According to r2SCAN+rVV10, MgPdBi [F-43m, cubic] has a net magnetic moment of 0.00 μB per atom.

At the r2SCAN+rVV10 level, Pt<sub>2</sub>HfAl [P6<sub>3</sub>/mmc, hexagonal] shows a formation energy of -1.22 eV per atom.

According to DFT-r2SCAN, Ta<sub>3</sub>N<sub>5</sub> [Cmcm, orthorhombic] has a volume of 12.8 Å³ per atom. As measured, Ta3N5 (Cmcm) has a volume of 12.73 Å³/atom (diffraction).

According to DFT-r2SCAN, Tc2P3 [C2/m] has a formation energy of -0.60 eV per atom.

According to r2SCAN+rVV10, Ca3Be2F10 [P-1] has a formation energy of -3.93 eV per atom.

According to r2SCAN+rVV10, NiTiNbSe<sub>6</sub> [R3m, rhombohedral] has a formation energy of -0.86 eV per atom.

According to DFT-r2SCAN, PtIn [P2<sub>1</sub>3, cubic] has a net magnetic moment of 0.00 μB per atom.

According to VASP (PBE, initial state), F–Si(O)–Si(O)(O)–H dimers at −1% strain has a O 1s shift of -0.22 eV and a Si 2p shift of the left atom of 0.86 eV.

At the VASP (PBEsol with hybrid band edges) level, a crystal of AlAs grown at anion share 0.85 and a temperature of 900 °C, with cadmium doping of 10^19 per cm³ (remark: in holes, at the solubility limit) shows a log10 of the doping limit per cm³ of 17.96.

According to r2SCAN+rVV10, Cu<sub>3</sub>PS<sub>4</sub> [P6<sub>3</sub>mc, hexagonal] has a volume of 16.9 Å³ per atom. When Cu3PS4 (Pmn21) is measured, the volume is 17.52 Å³/atom (diffraction).

According to r2SCAN ΔSCF with a full core hole, the NC–Si–CH<sub>2</sub>–Si–F dimer under +1.5% strain has a N 1s shift of -1.12 eV and a Si 2p shift of the right atom of 1.02 eV.

At the DFT-r2SCAN level, Gd3Ni [Cmcm] shows a density of 8.04 g/cm³, an energy above competing phases of -6 meV/atom, a cohesive energy of 4.35 eV/atom and a states at Fermi level of 0.82 per eV per atom.

At the B3LYP-D3(BJ) saddle energies with OrbMol vibrations in transition-state theory level, MeSiHCl2 at T = 300 °C shows a log10 of the selectivity for oxide of -6.07.

At the DFT-r2SCAN level, Ac2Ti2O7 [Fd-3m] shows a calculated band gap of 3.08 eV.

At the DFT-HSE06 level, Ra2Sc2O5 [Ima2] shows a calculated band gap of 3.60 eV.

At the VASP (RPBE) level, Pd(111) at −0.3% strain, 180 °C shows a d-band centre of -1.55 eV, a lowest exchange energy with the second layer of 0.00 eV, a M-CO stretch of atop CO of 443 cm⁻¹ and a desorption temperature of 500 K.

According to DFT-r2SCAN, the (001) surface of KNiAs [Pnma] has a work function of 2.61 eV.

At the r2SCAN+rVV10, averaged at 300 K level, TlInCl4 [I-42m] shows a mean hole mass of 0.83 mₑ.

At the VASP (PBEsol) level, InP containing 2×10¹⁶ zinc atoms/cm³ at a strain of +0.2% (remark: the next with an even envelope) shows a splitting to the next level of 7.79 meV.

According to DFT-r2SCAN, TiW<sub>3</sub> [Immm, orthorhombic] has a net magnetic moment of 0.00 μB per atom.

According to our DFT code (PBEsol), HfO2: monoclinic HfO2 with 1 Cu, 1 F and 1 H added, and 1 O removed, in charge state +1, structure 2f0e45 has an energy from the start of -1.81 eV.

At the HSE06+D3 level, BaCdI<sub>4</sub> [C2/c, monoclinic] shows a net magnetic moment of 0.00 μB per atom.

According to r2SCAN+rVV10, the (110) surface of GaP has an ionisation energy by the slab's functional of 5.54 eV and an electron affinity by the slab's functional of 3.73 eV. Experiment gives it an ionisation energy of 6.01 eV ((110) face) and an electron affinity of 3.45 eV (single crystal, (110) face, cleaved surface, approximate preliminary value, photoemission).

According to DFT-r2SCAN, Na<sub>9</sub>(N<sub>3</sub>)Cl<sub>8</sub> [C2/m, monoclinic] has a volume of 20.7 Å³ per atom.

According to our DFT code (r2SCAN), Si, doped with 10^20 cm⁻³ Ga, grown at 950 °C (remark: in holes, at the solubility limit) has a log10 of the doping limit per cm³ of 20.18.

According to DFT-PBEsol, Mg<sub>2</sub>MnNi<sub>2</sub> [I4/mmm, tetragonal] has a density of 5.08 g/cm³ and a states at Fermi level of 0.57 per eV per atom.

At the DFT-PBE level, NaW<sub>2</sub>P<sub>3</sub> [P6<sub>3</sub>/mmc, hexagonal] shows a formation energy of -0.42 eV per atom.

According to DFT-HSE06, TlCl [Pm-3m, cubic] has a calculated band gap of 2.73 eV. As measured, it has a band gap of 3.22 eV (indirect).

According to DFT-r2SCAN, Ca<sub>2</sub>BiI [R-3m, rhombohedral] has a formation energy of -1.36 eV per atom.

According to DFT-r2SCAN, the (110) surface of PtBe [Pm-3m] has a work function of 5.44 eV.

According to the study of a defect in HSE06 (on r2SCAN's structures), lanthanum substituting for barium in Ba<sub>2</sub>V<sub>2</sub>O<sub>7</sub> [P-1, triclinic] has a defect's donor level by HSE06, below the conduction-band bottom of 1.30 eV, a defect's acceptor level by HSE06, above the valence-band top of 4.39 eV and a defect's deepest level by HSE06, from the nearer band edge of 1.30 eV.

According to DFT-PBEsol, Si(111) with 1/3 ML each of H, OH and SH (remark: counted from the hydrogen-terminated face) has an added surface stress of 0.277 N/m.